Calculated properties

formula  space group  case  theory  remark  result  measured
LiNbO3-type zinc metastannate  R3c  manganese on the tin site (Mn<sub>Sn</sub>), site fraction 1/8  r2SCAN meta-GGA  -  computed largest gap near E<sub>F</sub> 2.289 eV; computed highest occupied to lowest unoccupied eigenvalue gap 2.289 eV  undoped ZnSnO3 (R3c): band gap = 3.4 eV
1T-tin diselenide  P-3m1  -  DD-r2SCANH  -  computed largest gap near E<sub>F</sub> 1.446 eV; computed highest occupied to lowest unoccupied eigenvalue gap 1.446 eV  band gap = 1.23 eV (piezoreflectance and absorption)
Cs<sub>2</sub>CaCd<sub>2</sub>O<sub>4</sub>  C2/m  sulfur on the oxygen site (S<sub>O</sub>) (6-fold site), site fraction 1/12  r2SCAN+D3(BJ)  -  computed largest gap near E<sub>F</sub> 1.881 eV; computed highest occupied to lowest unoccupied eigenvalue gap 1.881 eV  -
YScAl<sub>2</sub>N<sub>4</sub>  C2/m  -  HSE06 hybrid DFT  -  computed largest gap near E<sub>F</sub> 1.907 eV; computed highest occupied to lowest unoccupied eigenvalue gap 1.907 eV  -
CsHSe  R3m  neutral hydrogen interstitial (H<sub>i</sub>), supercell of 36 atoms  r2SCAN+D3(BJ)  -  computed largest gap near E<sub>F</sub> 2.335 eV; computed highest occupied to lowest unoccupied eigenvalue gap 0.793 eV  -
Bi<sub>2</sub>S<sub>3</sub>O<sub>12</sub>  C2/c  bromine on the oxygen site (Br<sub>O</sub>) (site 1 of 6), site fraction 1/24  GW (G₀W₀@r2SCAN)  doubtful  computed largest gap near E<sub>F</sub> 2.898 eV  -
15R-silicon carbide  -  -  RS-DDH  -  computed largest gap near E<sub>F</sub> 2.983 eV; computed highest occupied to lowest unoccupied eigenvalue gap 2.983 eV  band gap = 3.0 eV (15R, indirect)
KLiZnO2  C2/m  Fe substituting for Zn, 1 in 6  r2SCAN+rVV10  -  computed largest gap near E<sub>F</sub> 1.518 eV; computed highest occupied to lowest unoccupied eigenvalue gap 0.603 eV  -
lithium chromium pyrophosphate  P2<sub>1</sub>  neutral missing lithium atom (V<sub>Li</sub>), supercell of 44 atoms  HSE06 hybrid DFT  -  computed largest gap near E<sub>F</sub> 2.961 eV; computed highest occupied to lowest unoccupied eigenvalue gap 0.479 eV; total spin moment per cell 11 Bohr magnetons; maximum local spin moment 2.851 Bohr magnetons  -
AcGaF<sub>6</sub>  R-3m  neutral missing fluorine atom (V<sub>F</sub>), supercell of 24 atoms  HSE06 hybrid DFT  -  computed largest gap near E<sub>F</sub> 4.584 eV; computed highest occupied to lowest unoccupied eigenvalue gap 1.957 eV; total spin moment per cell 1 Bohr magnetons; maximum local spin moment 0.178 Bohr magnetons  -
Sr<sub>2</sub>Zr<sub>3</sub>O<sub>8</sub>  C2/m  scandium on the zirconium site (Sc<sub>Zr</sub>) (site 2 of 2), site fraction 1/6  DFT-LDA  -  computed largest gap near E<sub>F</sub> 3.766 eV; computed highest occupied to lowest unoccupied eigenvalue gap 0.000 eV  -
BaLaNO  Pmc2<sub>1</sub>  phosphorus on the nitrogen site (P<sub>N</sub>), 12.5% P-doped  HISS+SOC  -  computed largest gap near E<sub>F</sub> 2.460 eV; computed highest occupied to lowest unoccupied eigenvalue gap 2.460 eV  -